{"compound": "strontium tetrafluoroberyllate", "space_group": "#14", "system": "Li substitutional on Be, 1 in 8", "method": "HSE", "computed widest band gap in the vicinity of the Fermi level [eV]": 6.248, "computed energy gap between occupied and unoccupied states [eV]": 2.916, "total magnetic moment per cell [Bohr magnetons]": 1, "maximum local spin moment [Bohr magnetons]": 0.545}
{"compound": "RuSi4P4", "space_group": "P1", "system": "Sb substituting for P (site 2 of 4), 1 in 16", "measured": "undoped RuSi4P4 (P1): band gap 1.9 eV (powder, diffuse reflectance)", "method": "LDA", "computed widest band gap in the vicinity of the Fermi level [eV]": 1.302, "computed energy gap between occupied and unoccupied states [eV]": 1.302}
{"compound": "SiGe", "space_group": "R3m", "system": "neutral Ge-on-Si antisite (site 5 of 8), 48-atom cell", "measured": "Si0.5Ge0.5 (alloy, amorphous): optical gap 1.45 eV (film, hydrogenated a-Si,Ge:H, about 50 at.% Ge, glow discharge, Tauc plot)", "method": "LDA", "computed widest band gap in the vicinity of the Fermi level [eV]": 0.371, "computed energy gap between occupied and unoccupied states [eV]": 0.371}
{"compound": "wurtzite-derived Mg2PN3", "system": "Au substitutional on P, 1 in 6", "measured": "undoped Mg2PN3 (Cmc21): band gap 5.3 eV (powder, N K-edge X-ray emission and absorption spectroscopy)", "method": "DD-RSH-CAM", "computed widest band gap in the vicinity of the Fermi level [eV]": 2.417, "computed energy gap between occupied and unoccupied states [eV]": 2.152, "total magnetic moment per cell [Bohr magnetons]": 2, "maximum local spin moment [Bohr magnetons]": 0.399}
{"compound": "MoTlOCl4", "system": "2D form", "method": "HSE", "computed widest band gap in the vicinity of the Fermi level [eV]": 2.325, "computed energy gap between occupied and unoccupied states [eV]": 2.325, "maximum local spin moment [Bohr magnetons]": 0.467}
{"compound": "rhombohedral BiAlO3", "system": "Sb substitutional on Bi, 7.14% Sb", "method": "HSE", "computed widest band gap in the vicinity of the Fermi level [eV]": 4.096, "computed energy gap between occupied and unoccupied states [eV]": 4.096}
{"compound": "GaAlO3", "space_group": "#8", "measured": "GaAlO3 (alloy, R-3c): band gap 6.45 eV (film, XPS energy-loss onset)", "method": "HISS", "computed widest band gap in the vicinity of the Fermi level [eV]": 5.926, "computed energy gap between occupied and unoccupied states [eV]": 5.926}
{"compound": "LaBiAl2O6", "space_group": "#44", "method": "HSE", "computed widest band gap in the vicinity of the Fermi level [eV]": 4.785, "computed energy gap between occupied and unoccupied states [eV]": 4.785}
{"compound": "PbCd2Hg2Se5", "space_group": "#1", "method": "HSE12s", "computed widest band gap in the vicinity of the Fermi level [eV]": 1.481, "computed energy gap between occupied and unoccupied states [eV]": 1.481}
{"compound": "iron(III) arsenate", "space_group": "#2", "system": "Mn substitutional on Fe, 1 in 10", "method": "RS-DDH", "computed widest band gap in the vicinity of the Fermi level [eV]": 3.779, "computed energy gap between occupied and unoccupied states [eV]": 3.779, "total magnetic moment per cell [Bohr magnetons]": 1, "maximum local spin moment [Bohr magnetons]": 4.068}
{"compound": "ordered Ga0.5Al0.5P0.5Sb0.5", "space_group": "#6", "system": "Se substitutional on P (site 1 of 2), 1 in 8", "method": "HSE", "computed widest band gap in the vicinity of the Fermi level [eV]": 0.932, "computed energy gap between occupied and unoccupied states [eV]": 0.000}
{"compound": "barium orthovanadate", "space_group": "#166", "system": "Rh substitutional on vanadium, 1 in 4", "measured": "undoped Ba3V2O8 (R-3m): band gap 3.8 eV (powder, diffuse reflectance)", "method": "HISS", "computed widest band gap in the vicinity of the Fermi level [eV]": 3.472, "computed energy gap between occupied and unoccupied states [eV]": 3.472}
{"compound": "NaTl2BiI6", "space_group": "R3", "method": "HSE12s", "computed widest band gap in the vicinity of the Fermi level [eV]": 2.995, "computed energy gap between occupied and unoccupied states [eV]": 2.995}
{"compound": "CsAcS2", "space_group": "#166", "system": "P substitutional on S, 1 in 14", "method": "DD-r2SCANH", "remark": "doubtful", "computed widest band gap in the vicinity of the Fermi level [eV]": 2.248}
{"compound": "beta-indium sulphide", "measured": "band gap 2.1 eV", "method": "HISS", "computed widest band gap in the vicinity of the Fermi level [eV]": 2.537, "computed energy gap between occupied and unoccupied states [eV]": 2.537}
{"compound": "ordered Ba0.5Sr0.5SO4", "space_group": "#164", "method": "HLE16", "computed widest band gap in the vicinity of the Fermi level [eV]": 7.002, "computed energy gap between occupied and unoccupied states [eV]": 7.002}
{"compound": "Sc2In3GaN6", "space_group": "#156", "method": "HSE", "computed widest band gap in the vicinity of the Fermi level [eV]": 2.455, "computed energy gap between occupied and unoccupied states [eV]": 2.455}
{"compound": "Cs3TeO3F3", "space_group": "#146", "method": "HSE", "computed widest band gap in the vicinity of the Fermi level [eV]": 4.823, "computed energy gap between occupied and unoccupied states [eV]": 4.823}
{"compound": "Sn2Sb2Se5", "space_group": "#164", "method": "r2SCAN+rVV10", "computed widest band gap in the vicinity of the Fermi level [eV]": 0.269, "computed energy gap between occupied and unoccupied states [eV]": 0.269}
{"compound": "Cd4HfSnO8", "space_group": "#10", "system": "neutral missing Cd atom (site 2 of 2), 28-atom cell", "method": "GGA-PBEsol", "computed widest band gap in the vicinity of the Fermi level [eV]": 1.339, "computed energy gap between occupied and unoccupied states [eV]": 0.053}
{"compound": "SnZnSeTe", "space_group": "#8", "system": "neutral missing Se atom, 36-atom cell", "method": "LDA", "computed widest band gap in the vicinity of the Fermi level [eV]": 0.253, "computed energy gap between occupied and unoccupied states [eV]": 0.253}
{"compound": "1T-TiS2", "space_group": "P-3m1", "measured": "band gap 0.3 eV (CdI2 type, single crystal)", "method": "HSE06+D3(BJ)", "computed widest band gap in the vicinity of the Fermi level [eV]": 0.580, "computed energy gap between occupied and unoccupied states [eV]": 0.580}
{"compound": "BeHg3S4", "space_group": "P1", "system": "Al substituting for Hg (site 3 of 3), 1 in 12", "method": "HSE", "computed widest band gap in the vicinity of the Fermi level [eV]": 1.348, "computed energy gap between occupied and unoccupied states [eV]": 0.000}
{"compound": "UCdO4", "space_group": "#166", "system": "Tl substitutional on Cd, 1 in 4", "method": "RS-DDH", "computed widest band gap in the vicinity of the Fermi level [eV]": 1.535, "computed energy gap between occupied and unoccupied states [eV]": 0.911, "total magnetic moment per cell [Bohr magnetons]": 1, "maximum local spin moment [Bohr magnetons]": 0.231}